crystal & symmetry & case & observed & functional & remark & result \\
\hline
SnGeSb4Te8 & - & sheet, +2% biaxial strain in its plane & - & PBEsol & - & ionization energy 4.80 eV \\
triclinic Hf$_{2}$ZrSnO$_{8}$ & P1 & +2.4% strain applied along the [001] axis & - & r2SCAN & doubtful & directionally averaged hole effective mass (harmonic mean) 2.140 m_e \\
trigonal Na$_{5}$MnSbO$_{6}$ & P$\bar{3}$1c & - & - & PBE+U & - & E$_{form}$ -1.69 eV atom⁻¹ \\
cubic double perovskite Ba$_{2}$ZnWO$_{6}$ & - & - & - & GW (G0W0 from PBEsol) & - & computed energy band gap 4.48 eV \\
tetragonal Ba$_{2}$FeNbO$_{6}$ & P4/mmm & AFM, alternating (100) planes & - & PBE & - & average volume per atom 13.7 Å³/atom \\
MgCdSe2 & R3m & - & - & PBE & - & B$_{0}$ 45 GPa \\
orthorhombic CoNiAl$_{2}$ & Cmmm & - & - & PBEsol & - & average volume per atom 11.5 Å³/atom \\
hexagonal SrCr$_{2}$Al$_{9}$ & P6/mmm & - & - & PBE & - & a 8.386 Å; cell parameter along the c axis 3.630 Å \\
tetragonal SrAl$_{2}$HfO$_{6}$ & I$\bar{4}$2m & - & - & PBEsol & - & average volume per atom 10.1 Å³/atom \\
rhombohedral InGaS$_{2}$ & R3m & - & - & PBEsol+D3(BJ) & - & E$_{form}$ -0.65 eV atom⁻¹ \\
hexagonal HfTaN$_{2}$ & P$\bar{6}$m2 & lattice fixed to that of HfWN$_{2}$ & - & PET-OMat-S (machine-learned potential) & without LO-TO splitting & maximum zone-center phonon frequency (no LO-TO splitting) 583 1/cm \\
In2Al2PAs3 & Pmm2 & - & - & MACE-MPA-0+D3(BJ) (machine-learned potential) & - & Voigt–Reuss–Hill shear modulus 27.85 GPa; E$_{VRH}$ 74.21 GPa; polycrystalline Poisson's ratio ν (Hill average) 0.332; empirically estimated Vickers hardness 4.206 GPa; v$_{L}$ (polycrystal) 4.950 km s⁻¹; aggregate shear-wave velocity V$_{S}$ 2.482 km s⁻¹ \\
Mg2ZnO3 & P-3m1 & - & - & PBEsol & - & a 2.997 Å; cell parameter along the c axis 7.308 Å; theoretical density 4.733 g/cm³; mean nearest-neighbour distance 2.106 Å \\
HgZnGaAs2 & P2/m & - & - & PBE & - & theoretical density 7.250 g/cm³; mean nearest-neighbour distance 2.718 Å; a 5.435 Å; lattice parameter b 3.668 Å; cell parameter along the c axis 5.789 Å; conventional unit cell angle β 105.5 ° \\
tetragonal TaNbCN & P4/mmm & under uniaxial strain of +4.5% in the [001] direction, other dimensions fixed & - & SCAN & - & density of states within about 0.2 eV of the Fermi energy 0.391 states/eV per atom; ⟨v$_{F}$⟩ 8.267 10⁵ m/s; strain energy 39.55 meV per atom; uniaxial stress (tension positive) 24.03 GPa \\
hexagonal Cs$_{3}$CuS & P6$_{3}$/mmc & - & - & SevenNet-l3i5 (machine-learned potential) & doubtful: it relaxed to a cell whose proportions differ from the given one's by over 8%; without LO-TO splitting & maximum zone-center phonon frequency (no LO-TO splitting) 220 1/cm \\
SnTe & Pnma & - & SnTe (Fm-3m): volume = 31.11 Å³/atom (diffraction) & rVV10 & - & average volume per atom 34.1 Å³/atom \\
Ba2ScTaO6 & Pmm2 & -3% biaxial strain in the (010) plane, other dimensions held & - & PBE & - & directionally averaged hole effective mass (harmonic mean) 1.596 m_e \\
cubic PdS$_{2}$ & Pa$\bar{3}$ & lattice fixed to that of PdSe$_{2}$ & - & PBE & - & mean nearest-neighbour distance 2.260 Å; average distance from the S site to its 4 nearest neighbors 2.520 Å \\
cubic CrFeCoSi & F$\bar{4}$3m & - & - & PBE & doubtful & density of states within about 0.2 eV of the Fermi energy 0.839 states/eV per atom; ⟨v$_{F}$⟩ 1.672 10⁵ m/s; spin polarization ratio near the Fermi energy 34.38 %; largest single-site spin moment (m$_{max}$) 2.344 μB \\
In2AsSb & P-4m2 & - & - & r2SCAN & - & B$_{0}$ 50 GPa \\
tetragonal scheelite NaO$_{4}$I & - & at p = 6 GPa & NaO4I (I41/a) at ambient pressure: volume = 14.18 Å³/atom (diffraction) & PBE & - & average volume per atom 12.9 Å³/atom \\
Mn3Zn2Tl & P4/mmm & - & - & PBE & - & average volume per atom 15.9 Å³/atom \\
hexagonal Ti$_{3}$Co$_{3}$GeSi$_{2}$ & P$\bar{6}$2m & - & - & MACE-MPA-0 (machine-learned potential) & - & elastic modulus C$_{44}$ 115.8 GPa; polycrystalline Poisson's ratio ν (Hill average) 0.316; v$_{L}$ (polycrystal) 6.738 km s⁻¹; aggregate shear-wave velocity V$_{S}$ 3.494 km s⁻¹; Debye characteristic temperature from elastic data 491.6 K \\
trigonal AlBNP & P3m1 & lattice fixed to that of AlBNAs & - & PBEsol & - & B$_{0}$ 123 GPa \\
beta-Si$_{3}$N$_{4}$ & P6$_{3}$/m & +1% (10$\bar{1}$0) biaxial strain & - & PBE+D3(BJ) & - & directionally averaged hole effective mass (harmonic mean) 0.975 m_e \\
tetragonal TiVO$_{4}$ & I$\bar{4}$m2 & relaxed from the Imm2 structure & - & SevenNet-0 (machine-learned potential) & - & average volume per atom 11.6 Å³/atom \\
tetragonal Ba$_{2}$HfZrO$_{6}$ & P4/mmm & +1.5% strain applied along the [001] axis & - & PET-MAD-S 1.6+D3(BJ) (machine-learned potential) & - & strain energy 2.943 meV per atom; uniaxial stress (tension positive) 4.205 GPa \\
monoclinic Hf$_{3}$ZrN$_{4}$ & C2/m & (010) plane strained biaxially by -3%, remaining dimensions unchanged & - & PBE & doubtful & strain energy 45.44 meV per atom \\
CsScBr2Cl & P4/mmm & +2.25% biaxial strain in the (110) plane, other dimensions held & - & rev-vdW-DF2 & - & density of states within about 0.2 eV of the Fermi energy 0.639 states/eV per atom; strain energy 6.121 meV per atom; average in-plane stress (tensile positive) 1.576 GPa \\
AsI3 & R-3 & - & band gap = 2.31 eV (90 K, indirect, optical absorption) & HSE06@PBE & - & computed energy band gap 2.84 eV \\
Ge9Si7 & Pm & -2.4% biaxial strain in the (100) plane & - & PBEsol & - & average in-plane stress (tensile positive) -4.513 GPa \\